First-principles data

ZrS2 (space group P-3m1) by the study of doping limits (r2SCAN+rVV10, against HSE06's band edges) → depth of the n-type pinning level below the bottom of the conduction band -0.73 eV
cubic TiTa$_{3}$ (space group #225) by r2SCAN → average volume per atom 17.9 Å3/atom
monoclinic La$_{24}$DyGa$_{7}$O$_{48}$ (space group #8) by r2SCAN → modulus of rigidity (G) 45 GPa, elastic modulus (E) 121 GPa
tetragonal niobium(V) oxynitride (space group #109) by r2SCAN+rVV10 → average volume per atom 13.1 Å3/atom; vs lab value: NbON (P21/c): volume = 10.65 Å³/atom (diffraction)
(001) orthorhombic YPS surface (space group #62) by r2SCAN (remark: on (001), next to S and Y) → energy barrier for H$_{2}$ dissociation from the molecularly adsorbed state (r²SCAN) 2.04 eV, kinetic barrier to dissociative adsorption of H$_{2}$ gas with the r2SCAN meta-GGA 1.962 eV, DFT-r2SCAN energy of side-by-side H$_{2}$ dissociation products 1.94 eV, energy of the H$_{2}$ dissociation transition state with the r2SCAN functional 1.96 eV
LiGe3AsTe5 (space group Cm), (010) surface by HSE06, as a correction to r2SCAN+rVV10 (remark: a learned potential puts a cut that couldn't be used 0.17 J/m² lower) → HSE06 ionisation potential (IP) 4.81 eV, electron affinity (EA) from the HSE06 hybrid functional 4.35 eV
orthorhombic Ba$_{3}$P$_{4}$ (space group #43) by r2SCAN+rVV10 → D$_{calc}$ 4.26 g/cm^3, energy relative to competing phases -36 meV/atom, atomization energy per atom 4.17 eV/atom
rhombohedral Cr$_{8}$Mo$_{7}$SbF$_{48}$ (space group #148) by r2SCAN+U → average volume per atom 13.0 Å3/atom
NdGaO3 (space group Pnma) by HSE06 (remark: without spin-orbit coupling) → minimum direct CB1–CB2 splitting near the CBM (HSE06, up to 5 eV) 1.04 eV
Sc3C (space group R-3m), (0001) surface by r2SCAN+rVV10 → surface formation energy 1.16 J/m^2
rhombohedral Hf$_{2}$Al$_{4}$C$_{5}$ (space group #166) by PBEsol → modulus of rigidity (G) 134 GPa, elastic modulus (E) 327 GPa
tetragonal CuZn$_{2}$GaS$_{4}$ (space group #121) by the study of doping limits (r2SCAN+rVV10, against HSE06's band edges) → E$_{pin}$(p-type) − E$_{VBM}$ 0.35 eV, depth of the n-type pinning level below the bottom of the conduction band 0.91 eV, lesser of the p-type doping limit above E$_{V}$ and the n-type doping limit below E$_{C}$ 0.35 eV
trigonal Y$_{3}$As$_{2}$Te (space group #164) by r2SCAN+rVV10 → calculated bandgap 0.00 eV
hexagonal Th$_{5}$RuSb$_{3}$ (space group #193) by r2SCAN+rVV10 → net spin moment 0.00 μB/atom
rhombohedral AgAsO$_{3}$ (space group #148) by r2SCAN → D$_{calc}$ 6.43 g/cm^3, energy relative to competing phases -19 meV/atom, atomization energy per atom 3.84 eV/atom
monoclinic Cu$_{8}$Ge$_{3}$ (space group #12), C interstitial by r2SCAN → binding energy E$_{b}$ of one inserted C atom -2.87 eV, lattice volume expansion due to a single carbon interstitial 11.0 Å3, net spin moment change of the simulation cell after inserting one carbon atom 0.00 μ_B
(11$\bar{2}$) monoclinic AsSe$_{2}$ surface (space group #5) by r2SCAN+D4 (remark: may be polar) → surface formation energy 0.35 J/m^2
(111) tetragonal WBe$_{12}$ surface (space group #139) by r2SCAN → surface formation energy 2.55 J/m^2
tetragonal tantalum monoarsenide (space group #109) by r2SCAN → r2SCAN-calculated oxygen adsorption energy ΔE_O -1.209 eV
orthorhombic Ba$_{3}$Al$_{2}$N$_{4}$ (space group #52) by r2SCAN+rVV10 → modulus of rigidity (G) 36 GPa, elastic modulus (E) 95 GPa
tetragonal Co$_{9}$Ge$_{4}$B$_{2}$ (space group #121), S interstitial by r2SCAN (remark: with the framework broken) → binding energy E$_{b}$ of one inserted S atom -1.75 eV
orthorhombic YMg$_{4}$Pd (space group #51) by r2SCAN+rVV10 → net spin moment 0.00 μB/atom
triclinic Li$_{2}$MnSi$_{4}$O$_{10}$ (space group #2) by HSE06 → calculated bandgap 4.48 eV
tetragonal Fe$_{5}$Ga$_{2}$Al (space group #139) by r2SCAN → largest atomic magnetic moment 2.74 μ_B, magnetization 1.41 T, magnitude of the spin polarization at the Fermi level 39 %, energy change from FM to the most stable non-FM ordering 23 meV per magnetic atom
AgGa2 (space group P4/mmm), (001) surface by RPBE (remark: relaxed again to a volume 12% larger than its try's) → H adsorption energy (RPBE) 0.26 eV, energy of adsorption of OH (GGA-RPBE) 0.03 eV, ΔE_H* − ΔE_OH* from RPBE 0.23 eV
monoclinic HgBiSb (space group #12) by r2SCAN+rVV10 → average volume per atom 30.3 Å3/atom
(110) cubic lutetium dodecaboride surface (space group #225) by r2SCAN → surface formation energy 2.67 J/m^2
tetragonal Ba$_{4}$LaO$_{5}$ (space group #79) by r2SCAN+rVV10 → modulus of rigidity (G) 40 GPa, elastic modulus (E) 103 GPa
monoclinic Ca$_{3}$Ga$_{2}$P$_{4}$ (space group #15) by HSE06 → calculated minimum vertical gap between the valence and conduction bands 1.76 eV, calculated energy gap including spin-orbit interaction 1.70 eV
triclinic Sr$_{12}$HgCo$_{5}$Si$_{12}$O$_{42}$ (space group #1) by r2SCANh → calculated energy gap including spin-orbit interaction 3.17 eV, D$_{calc}$ 4.21 g/cm^3, energy relative to competing phases 22 meV/atom
wolframite InTaO4 (space group P2/c) by B3LYP → calculated minimum vertical gap between the valence and conduction bands 5.66 eV, D$_{calc}$ 8.03 g/cm^3, energy relative to competing phases -40 meV/atom
Hf4GaAlC2 (space group P-6m2) by r2SCAN → incompressibility 147 GPa